{"formula": "natalyite (NaVSi2O6)", "case": "on the r2SCAN+U structure", "xc": "RPA", "bulk modulus B [GPa]": 120, "observed": "bulk modulus = 114.7 GPa (single crystal, single-crystal XRD in diamond-anvil cell to 11 GPa)"}
{"formula": "orthorhombic PbFeO(BO3)", "sg": "No. 62", "xc": "HSE06+D3", "bulk modulus B [GPa]": 78}
{"formula": "orthorhombic CuSe3Br", "sg": "No. 53", "xc": "DFT-PBEsol", "bulk modulus B [GPa]": 21}
{"formula": "cubic lanthanum zirconium oxide (La2Zr2O7)", "sg": "No. 227", "xc": "HSE06+D3", "bulk modulus B [GPa]": 180, "observed": "bulk modulus = 171 GPa (pyrochlore, 298 K, value for fully dense material, ultrasonic pulse-echo)"}
{"formula": "α-As2Te3", "sg": "No. 12", "xc": "BEEF-vdW, Reuss's bound, as under hydrostatic pressure", "bulk modulus B [GPa]": 14, "observed": "bulk modulus = 24 GPa (powder, high-pressure X-ray diffraction)"}
{"formula": "Ti3AlC2 MAX phase", "xc": "BEEF-vdW", "bulk modulus B [GPa]": 159, "observed": "bulk modulus = 165 GPa (sound velocities)"}
{"formula": "chalcopyrite AgGaS2", "sg": "No. 122", "xc": "HSE06+D3", "bulk modulus B [GPa]": 73, "observed": "bulk modulus = 60 GPa (give or take 8, by high-pressure x-ray diffraction)"}
{"formula": "orthorhombic KCN", "sg": "No. 59", "xc": "rev-vdW-DF2", "bulk modulus B [GPa]": 18, "observed": "KCN (NaCl type, Fm-3m): bulk modulus = 14.3 GPa"}